Simulation summary

Crystal & Symmetry & Case & Functional & Remark & Formation energy [eV per atom] & measured \\
\hline
Mo3WTe8 & Imm2, orthorhombic & - & DFT-PBE & doubtful: it includes the strain energy of another functional's geometry & -0.2 & - \\
La5Ge3 & P63/mcm & - & r2SCAN+D3(BJ) & doubtful: it includes the strain energy of another functional's geometry & -0.8 & - \\
AgCuCl2 & R3m, rhombohedral & - & MS2 & - & -0.3 & - \\
VOTe & Pmn21, orthorhombic & - & DFT-PBEsol & - & -1.2 & - \\
zirconium titanate & R-3m, rhombohedral & - & DFT (LDA) & - & -3.5 & ZrTiO4 (Pbcn): formation enthalpy = -2024.1 kJ/mol (298 K) \\
PbNbCSn & P3m1 & - & PET-OMat-S (machine-learned potential) & - & 0.7 & - \\
Mg3Pb5S7Se & R3m, rhombohedral & - & PET-MAD-S 1.6 (machine-learned potential) & - & -1.0 & - \\
ThRu2Sn2 & I4/mmm, tetragonal & - & DFT-r2SCAN & - & -0.4 & - \\
cubic PbHfO3 & Pm-3m & - & DFT-PBE & - & -2.6 & - \\
Cd2SiGeO6 & R-3, rhombohedral & - & PBE+rVV10L & doubtful: it includes the strain energy of another functional's geometry & -1.7 & - \\
W3Mo5N8 & Pmm2, orthorhombic & Pmm2-ordered, unlike-pair fraction 44% & PET-OMat-S (machine-learned potential) & - & -0.4 & - \\
M'-YTaO4 & P2/c & - & DFT-PBEsol & - & -3.4 & formation enthalpy = -2067 kJ/mol, or -3.571 eV/atom (M' monoclinic, powder, 298 K, oxide melt solution calorimetry with literature oxide enthalpies) \\
La2Zn17 & R-3m & - & DFT-PBE & - & -0.3 & formation enthalpy = -473 kJ/mol (give or take 0.036, at 298 K, by solution calorimetry in tin) \\
zinc metasilicate & Ibam, orthorhombic & - & DFT-PBE & - & -2.2 & ZnSiO3 (phase not stated): formation enthalpy = -294.6 kcal/mol (298 K) \\
WReS4 & Pm, monoclinic & - & PET-MAD-S 1.6 (machine-learned potential) & doubtful: it includes the strain energy of another functional's geometry & -0.7 & - \\
Hf2N2S & P-3m1, trigonal & - & DFT (LDA) & doubtful: it includes the strain energy of another functional's geometry & -2.0 & - \\
Hf4Zr2C3N3 & Cm, monoclinic & - & DFT-PBE & - & -1.4 & - \\
Li2SbNbS6 & R3, rhombohedral & - & SevenNet-l3i5 (machine-learned potential) & - & -0.6 & - \\
Sn2GeS3 & P-3m1, trigonal & - & DFT-PBE & - & -0.3 & - \\
CuPt-ordered Ga2AsSb & - & - & DFT-PBE & doubtful: it includes the strain energy of another functional's geometry & -0.2 & - \\
WNbSi2 & Pmc21, orthorhombic & - & DFT-PBE & - & -0.3 & - \\
TaNbN2 & Pmm2, orthorhombic & - & DFT-PBE & - & -1.2 & - \\
Ta2NbC3 & I4/mmm, tetragonal & - & PET-OMAD-S (machine-learned potential) & - & -0.7 & - \\
WGe3O8 & C2, monoclinic & - & DFT (LDA) & - & -1.7 & - \\
MoReS4 & P-3m1 & - & rVV10 & doubtful: it includes the strain energy of another functional's geometry & -0.6 & - \\
K2TaBiO6 & Amm2, orthorhombic & - & DFT-PBEsol & - & -1.9 & - \\
CdGa2HfO6 & P-3m1 & - & PBE+D3(BJ) & - & -2.2 & - \\
PbSnNF & Amm2, orthorhombic & - & rev-vdW-DF2 & - & -0.6 & - \\
SnSi3O8 & P-4, tetragonal & - & optB86b-vdW & doubtful: it includes the strain energy of another functional's geometry & -2.5 & - \\
AgAlGe & F-43m, cubic & - & DFT-PBEsol & - & 0.1 & - \\
MgCu2-type CaAl2 & - & - & PW91 & doubtful: it includes the strain energy of another functional's geometry & -0.4 & formation enthalpy = -100 kJ/mol \\
InB2N2P & Imm2, orthorhombic & - & DFT-PBEsol & - & -0.5 & - \\